Computed values

triclinic Au1 Cl6 Zr1 [P-1], biaxial ε∥ = -1%, (010) plane / optB88-vdW / atomic volume: 24.9 A^3/atom
Mo3WO12 [Pm] / HISS / atomic volume: 13.8 A^3/atom
trigonal ordered Ta₀.₅Nb₀.₅WC [P3m1] / PBEsol / atomic volume: 13.0 A^3/atom
CaPo [Fm-3m] / revTPSS / atomic volume: 34.8 A^3/atom
monoclinic Cd1 Li1 Na1 O2 [C2/m], biaxial ε∥ = +1.5%, (001) plane / HSEsol / atomic volume: 12.9 A^3/atom
tetragonal rutile SnO₂ / PBEsol / atomic volume: 12.2 A^3/atom; vs measured: volume = 11.97 Å³/atom (diffraction)
Mo3TiC2Ge2 [P3m1] / r2SCAN+SOC / atomic volume: 13.3 A^3/atom
trigonal S1 Se2 Sr3 [P-3m1], -0.5% [1-100] uniaxial strain / HISS / atomic volume: 29.4 A^3/atom